Simulation summary

Formula & Symmetry & Case & measured & Theory & Remark & Volume [Å³/atom] \\
\hline
tetragonal Pd₅SnSe₂ & I4/mmm & +1.5% biaxial strain parallel to (001) & - & HSE06+D3(BJ) & - & 16.8 \\
Cd2HfO4 & C2/m & - & - & MACE-MPA-0+D3(BJ) (machine-learned potential) & - & 13.5 \\
rhombohedral Sr₆Ca₂N₄Se & R3m & - & - & PBEsol & - & 26.0 \\
lonsdaleite (C) & - & - & volume 5.56 Å³/atom (diffraction) & SevenNet-0 (machine-learned potential) & - & 5.7 \\
orthorhombic AgBTeSe & I2₁2₁2₁ & - & - & SevenNet-l3i5 (machine-learned potential) & - & 21.7 \\
trigonal Cu₂Au₇ & P3̄1m & - & - & HSE06 & - & 16.5 \\
triclinic HfSnSe₄ & P1̄ & - & - & r²SCAN+D3(BJ) & - & 26.0 \\
rhombohedral Rb₂Au₆SiGe & R3m & - & - & LDA & - & 22.7 \\
Ba2Ag2S3O & Fmmm & - & - & HSEsol & - & 23.1 \\
cubic BeTe & F4̄3m & -1.5% uniaxial deformation along [110] & - & r²SCAN & - & 22.5 \\
monoclinic TeSe₂ & C2 & - & - & rev-vdW-DF2 & - & 27.9 \\
half-Heusler NbRhSn & - & - & volume 19.21 Å³/atom (diffraction) & B1WC & - & 19.0 \\
YPd & Cmcm & -2.4% uniaxial strain along [010] & - & HSE06 & - & 22.3 \\
Au3PO4 & P-3m1 & - & - & r²SCAN+D3(BJ) & - & 14.0 \\
orthorhombic Mg₂ZnCdHf₂O₈ & Imm2 & - & - & r²SCAN+D3(BJ)-ATM & - & 12.1 \\
tetragonal GaAl₂As₃ & I4̄m2 & - & - & mBEEF & - & 22.9 \\
orthorhombic TlVTe₃ & C222₁ & - & - & r²SCAN & - & 30.4 \\
tetragonal CrMoPd₈ & P4/m & - & - & BEEF-vdW & not the ground state & 15.5 \\
Ga2Al2Te5Se & Cm & - & - & rVV10 & - & 29.2 \\
trigonal Au₂CuAl₃ & P3̄m1 & - & - & HSE06 & - & 15.5 \\
monoclinic TeSbI & P2₁/m & - & TeSbI (C2/m): volume 34.63 Å³/atom (diffraction) & SevenNet-l3i5+D3(BJ) (machine-learned potential) & - & 35.7 \\
rhombohedral Hf₂CSn & R3̄m & - & - & MACE-MPA-0 (machine-learned potential) & - & 17.5 \\
monoclinic KInAg₂F₄ & Pm & - & - & PET-MAD-S 1.6 (machine-learned potential) & - & 16.4 \\
VF5 & P4/n & at 1.5 GPa & VF5 (Pnma) at ambient pressure: volume 14.16 Å³/atom (diffraction) & SevenNet-l3i5+D3(BJ) (machine-learned potential) & - & 12.9 \\